Calculated properties

[HSE] monoclinic K3YPu2Te6 in C2/m: calculated band gap = 2.06 eV
[HSE] GaPuF6 in R-3m: calculated band gap = 3.74 eV
[r²SCAN] orthorhombic CdPd2PtO6 in Cmmm: calculated band gap = 0.00 eV
[HSE] C13H8CuF3N2Se in C2/m: calculated band gap = 1.83 eV
[r2SCAN+rVV10] trigonal SmInSnBr6 in P312 (remark: 4f levels left out): calculated band gap = 2.99 eV
[r²SCAN] VCr3Ga2C2 in P3m1: calculated band gap = 0.00 eV
[HSE] triclinic C30H22N2S6 in P-1: calculated band gap = 0.58 eV
[HSE] trigonal Y2CH2 in P-3m1: calculated band gap = 0.00 eV
[HSE] tetragonal Mg14NiCoO16 in P4/mmm: calculated band gap = 4.67 eV
[HSE] monoclinic TlRh(SO4)2 in C2/m: calculated band gap = 3.30 eV
[HSE] BaBi2O6 in P-31m: calculated band gap = 2.82 eV; vs observed: band gap = 2.6 eV (powder, 295 K, diffuse reflectance)
[HSE] rhombohedral Rb6SnBr8 in R-3: calculated band gap = 4.28 eV